Y6Co13Cu5 [R-3m] by r2SCAN (remark: the magnetic order is undecided) -> largest atomic moment 1.64 μB, magnetisation 0.51 T, size of the spin polarisation at Fermi level 22 %, lead of parallel spins over the best other order 3 meV per magnetic atom
RuRhInSb4 [P21/c] by r2SCAN -> density 8.08 g/cm³, energy above competing phases 54 meV/atom, cohesive energy 3.79 eV/atom
Sr6Y2Al4O15 [C2] by r2SCAN -> density 4.50 g/cm³, energy above competing phases -10 meV/atom, cohesive energy 6.16 eV/atom
CsSr4YAs4 [C2/m] by r2SCAN -> formation energy -1.12 eV per atom
Fe2AlB2 MAB phase by r2SCAN -> net magnetic moment 0.60 μB per atom [expt.: net moment 0.48 μB/atom (at 2 K, by magnetometry, on a single crystal)]
Ni2GeTe5 [P3m1] by r2SCAN+rVV10 -> volume 23.9 Å³ per atom
ZrNbMoN5 [P21] by r2SCAN -> net magnetic moment 0.00 μB per atom
YMg3AsP2 [P63mc] by r2SCAN+rVV10 -> volume 22.6 Å³ per atom
Bi2CuInO6 [P-1] by r2SCAN+rVV10 -> largest atomic moment 0.57 μB, magnetisation 0.00 T
Li8TiAl7Si8 [F-43m] by r2SCAN -> shear modulus 48 GPa, Young's modulus 117 GPa
SrMn(CO3)2 [P21] by r2SCAN+U -> volume 11.8 Å³ per atom
ScRhB [P2/m] by r2SCAN -> volume 13.0 Å³ per atom